{"formula": "PbSnO3", "sg": "C2/m", "lab value": "PbSnO3 (Fd-3m): band gap = 2.8 eV (powder, UV-vis diffuse reflectance)", "xc": "revPBE0", "remark": "doubtful: the k-points may have missed a band edge, or a crossing of bands", "calculated bandgap energy [eV]": 3.79}